Within DFT-PBEsol, a (110) slab of half-Heusler lithium zinc nitride (slab thickness = 10.3 Å) is found to have a surface energy of 1.16 J/m².

Within DFT-HSE06, Al$_{3}$BGaN$_{8}$Sc$_{3}$ in Pm, No. 6 is found to have a computed band gap of 3.38 eV.

The (11-20) surface of MgHgSe2 in R3m (4.3 Å film) was studied in DFT-r2SCAN, where its surface energy equals 0.30 J/m².

Sb substituting for Bi in Laves phase CsBi2 in Fd-3m (1 in 16) was studied in DFT-PBE (remark: doubtful), where its density of states within about 0.4 eV of the Fermi level equals 0.373 states/eV per atom.

Within DFT (LDA), a free-standing 2D crystal of CdCl$_{6}$Ti in C2, No. 5 (layer count 2) is found to have a cleavage energy of 0.17 J/m².

Within DFT-PBE, a (110) surface slab of AgNi (thickness ~8 Å, Au replacing the outermost Ag atoms) is found to have a net moment of 0.19 μB per atom.

Within optB88-vdW, TiSn3O8 in P3m1 (remark: doubtful: it includes the strain energy of another functional's geometry) is found to have an energy of formation of -1.58 eV per atom.

Within PBE0+D3(BJ), a (010) slab of Ag$_{2}$Cl$_{5}$Na$_{3}$ in Immm, No. 71 (slab thickness = 8.3 Å) is found to have a computed smallest direct gap of 4.340 eV.

The (11-20) surface of MoP in P-6m2 (9.6 Å film) was studied in DFT-PBEsol, where its mean distance to the nearest neighbour equals 2.407 Å, its distance between the film's outermost nuclei equals 8.298 Å and its shortest distance between two atoms equals 2.359 Å.

A (10$\bar{1}$0) slab of ZnTe (zinc telluride) in P6$_{4}$22, No. 181 (slab thickness = 13.5 Å) was studied in HSE06@PBE, where its ionization potential equals 5.26 eV. Experimentally, ZnTe (phase not stated) has an ionisation energy of 5.76 eV (photothreshold).

Within DFT-PBE, Hf2AlRu3 in P-3m1 is found to have an energy of formation of -0.79 eV per atom.

Co$_{3}$FeNi$_{3}$Pd$_{2}$ in P31m, No. 157 was studied in optB88-vdW (remark: doubtful: it includes the strain energy of another functional's geometry), where its energy of formation equals 0.06 eV per atom.

Ba$_{5}$O$_{2}$PbSnSr in P4/mmm, No. 123 was studied in LDA (VWN) (remark: doubtful: it includes the strain energy of another functional's geometry), where its energy of mixing from Sr6PbSnO2 and Ba6PbSnO2 in the P4/mmm structure equals 6.894 meV/atom.

Within r²SCAN+D3(BJ), a (11$\bar{2}$0) surface slab of CdHgSe$_{2}$ (thickness ~9 Å, S replacing the outermost Se atoms) is found to have an electron affinity of 4.54 eV.

CN$_{2}$Ti$_{2}$Zr in I4/mmm, No. 139 was studied in DFT-r2SCAN, where its energy of formation equals -1.59 eV per atom.

Within MACE-MPA-0 (machine-learned potential), Sc2PtLi in Fm-3m is found to have a volume of 18.2 Å³ per atom.

Within PBE+D3(BJ), Al$_{4}$MgO$_{8}$Zn in F$\bar{4}$3m, No. 216 (remark: doubtful: it includes the strain energy of another functional's geometry) is found to have an energy of formation of -2.82 eV per atom.

Within PBE+D3, the (10-10) surface of wurtzite InP in P63mc (3.6 Å film) is found to have an ionization potential of 5.13 eV. Experiment gives InP (F-43m) an ionisation energy of 5.7 eV (photoemission threshold).

Within DFT-PBEsol, the (010) surface of HfTiNbN3 in Imm2 (4.4 Å film) is found to have a mean distance to the nearest neighbour of 2.135 Å, a distance between the film's outermost nuclei of 2.579 Å and a shortest distance between two atoms of 2.102 Å.

HfSnS2Se2 in P2/m was studied in r²SCAN+rVV10, where its density of states within about 0.2 eV of the Fermi level equals 0.096 states/eV per atom.

Within DFT-PBE, YSc4N5 in C2/m (remark: doubtful: the gap is so narrow that the bands may be crossed or inverted) is found to have a computed band gap of 0.03 eV.

Within DFT-PBE, a (010) slab of AlBGaInSb$_{4}$ in Cm, No. 8 (slab thickness = 8.5 Å) is found to have a mean distance to the nearest neighbour of 2.496 Å, a distance between the film's outermost nuclei of 7.755 Å and a shortest distance between two atoms of 2.235 Å.

Within DFT (LDA), a (11$\bar{2}$0) slab of BInP$_{2}$ in R3m, No. 160 (slab thickness = 7.3 Å) (remark: doubtful: it includes the strain energy of another functional's geometry) is found to have a surface energy of 0.36 J/m².

Within DFT-r2SCAN, a (100) slab of Bi$_{2}$InTl in Pmma, No. 51 (slab thickness = 7.2 Å) is found to have a work function of 4.08 eV.

Within DFT-PBEsol, Al$_{4}$As$_{3}$P in Pmm2, No. 25 ((001) biaxial strain, ε$_{∥}$ = -2.4%) is found to have a lattice constant a of 3.889 Å, a lattice constant b of 7.780 Å and a lattice constant c of 5.756 Å.

A (11$\bar{2}$0) slab of CdTe$_{2}$Zn in P3m1, No. 156 (slab thickness = 6.8 Å) was studied in HSEsol, where its computed band gap equals 2.64 eV.

Within PET-OMat-S (machine-learned potential), Al$_{4}$Sr in I4/mmm, No. 139 is found to have a volume of 22.3 Å³ per atom.

Within DFT-PBEsol, antiperovskite AlCLa$_{3}$ is found to have a lattice constant a of 5.131 Å.

Within DFT-PBEsol, a (11$\bar{2}$0) slab of L11 CuNi in R$\bar{3}$m, No. 166 (slab thickness = 4.9 Å) is found to have a mean distance to the nearest neighbour of 2.393 Å, a distance between the film's outermost nuclei of 3.646 Å and a shortest distance between two atoms of 2.369 Å.

A neutral As-on-Al antisite defect ($\mathrm{As_{Al}}$) (site 3 of 3) in Al$_{3}$As$_{5}$In$_{2}$ in Cm, No. 8 (30-atom supercell) was studied in DFT-r2SCAN, where its computed widest gap near the Fermi level equals 0.639 eV and its computed gap between filled and empty levels equals 0.639 eV.

Ta on the Ti site ($\mathrm{Ta_{Ti}}$) (site 3 of 3) in Si$_{4}$Ti$_{3}$V in Pmmm, No. 47 (1 out of 12) was studied in DFT-PBE (remark: doubtful: it includes the strain energy of another functional's geometry), where its substitution energy equals 0.62 eV.

Within LAK, Pd (palladium) is found to have a volume of 16.3 Å³ per atom. Experimentally, it has a volume of 14.75 Å³/atom (diffraction).